DFT results

Crystal, Symmetry, System, Method, Calculated largest energy gap near the Fermi level [eV], Calculated energy gap between occupied and unoccupied states [eV], experimental value
Cd3SSe2, "P3m1, no. 156", -, B3LYP, 1.824, 1.824, -
Ca3Co2O6, "R-3c, no. 167", "point defect Pt(Co) (site 1 of 2), on 1 of 8 sublattice sites", AK13, 0.752, 0.000, "Ca3Co2O6 (R-3c): band gap 1.55 eV (film, 100 nm, optical absorption)"